crystal & symmetry & case & theory & remark & result & experiment \\
\hline
SiF3 & Fm-3m & - & HSE06 & - & computed minimum direct band gap 5.977 eV & - \\
InB3N4 & P-43m, #215 & +1% biaxial strain in the (111) plane & RS-DDH & - & computed minimum direct band gap 4.741 eV & - \\
skippenite (Bi2Se2Te) & R-3m, #166 & +3.6% shear strain between [1-100] and [11-20] & DD-r2SCANH & - & computed minimum direct band gap 1.133 eV & unstrained Bi2Se2Te (alloy, R-3m): band gap 0.25 eV (ARPES at 10-80 K) \\
Sn3Pb3S2Se4 & C2, #5 & +0.5% biaxial strain in the (010) plane & TPSSh & doubtful: the gap is so narrow that the bands may be crossed or inverted & computed minimum direct band gap 0.128 eV & - \\
CsZn2BO3Cl2 & R32 & -1.5% biaxial strain in the (0001) plane, other dimensions held & TASK & - & computed minimum direct band gap 6.508 eV & - \\
Na2HgSe2 & I4/mmm & -1.6% biaxial strain in the (001) plane & MN15 & - & computed minimum direct band gap 3.572 eV & - \\
B2Al2P3As & P3m1, #156 & - & MN12-L & - & computed minimum direct band gap 1.601 eV & - \\
ordered BeHg0.5Zn0.5Se2 & Cm, #8 & +3.6% shear strain between [100] and [010] & HISS & - & computed minimum direct band gap 2.446 eV & - \\
MgZnO2 & P-3m1 & at 20 GPa & PBE0 & - & computed minimum direct band gap 5.033 eV & MgZnO2 (alloy, P63mc): band gap 4.5 eV (film) \\
ordered AlP0.6As0.2Sb0.2 & R3m, #160 & - & HSE06 & - & computed minimum direct band gap 1.448 eV & - \\
BaSrCdMoO6 & F-43m & - & r2SCAN & - & computed minimum direct band gap 2.825 eV & - \\
ZrS3 & P21/m & +1.5% uniaxial strain along [010] & LDA & - & computed minimum direct band gap 1.091 eV & unstrained ZrS3 (ZrSe3 type, P21/m): smallest direct gap 2.57 eV (single crystal, E perpendicular to b, optical absorption) \\
chalcopyrite CuTlSe2 & - & on the lattice of CuInSe2 & B1WC & doubtful: the k-mesh, or the interpolation on it, may be too coarse & computed minimum direct band gap 0.313 eV & - \\
K2GeClBr3 & Immm & - & HSE06 & - & computed minimum direct band gap 1.750 eV & - \\
Cs2SeF2Cl4 & I4/mmm & +2.25% uniaxial strain along [110], other dimensions held & PBEsol & - & computed minimum direct band gap 2.909 eV & - \\
Ca3Se2Te & P-3m1, #164 & - & r2SCAN & - & computed minimum direct band gap 2.765 eV & - \\
Mg4SSe3 & R3m & - & GW (G0W0@r2SCAN) & - & computed minimum direct band gap 4.469 eV & - \\
Pb5SnS5Te & P3m1 & - & r2SCAN & - & computed minimum direct band gap 0.937 eV & - \\
Na2YSbTe4 & P2/m, #10 & - & HSE06 & - & computed minimum direct band gap 1.712 eV & - \\
MgCu2GeSe4 & I-42m, #121 & -3% uniaxial strain along [001] & HSE06 & - & computed minimum direct band gap 1.341 eV; E_strain 2.707 meV atom⁻¹; σ_uniaxial (tensile > 0) -1.168 GPa & - \\
K2Na2GeO4 & C2/m, #12 & - & SCAN & - & computed minimum direct band gap 1.233 eV & - \\
Ba2SeH2 & I4/mmm, #139 & on the lattice of Sr2SeH2 & SCAN0 & - & computed minimum direct band gap 3.850 eV & - \\
ordered Hg0.25Zn0.75S & Amm2, #38 & - & LAK & - & computed minimum direct band gap 1.884 eV & - \\
AgAlCl3Br & P1, #1 & - & HISS+SOC & - & computed minimum direct band gap 5.746 eV & - \\
ScTaN2O & Ima2, #46 & - & SG4 & - & computed minimum direct band gap 1.203 eV & - \\
In5Ga2P5As2 & R3m, #160 & -1.5% biaxial strain in the (0001) plane & PBEsol & doubtful: the gap is so narrow that the bands may be crossed or inverted & computed minimum direct band gap 0.118 eV & - \\
HfSSe & P63mc & - & r2SCAN+D3(BJ) & - & computed minimum direct band gap 1.899 eV & - \\
CaB2S4 & Cccm, #66 & - & N12 & - & computed minimum direct band gap 2.413 eV & - \\
PbLaNaSeTe2 & Cmcm, #63 & - & DSH+SOC & - & computed minimum direct band gap 1.622 eV & - \\
LuScO2BrCl & Pmm2, #25 & - & rVV10 & - & computed minimum direct band gap 3.445 eV & - \\
RbZn4P2As & P4/mmm, #123 & - & AM05 & - & computed minimum direct band gap 0.173 eV & - \\
TlBiS2 & R-3m & at 1 GPa & PBEsol & doubtful: the gap is so narrow that the bands may be crossed or inverted & computed minimum direct band gap 0.062 eV & TlBiS2 (R-3m) at ambient pressure: band gap 0.4 eV \\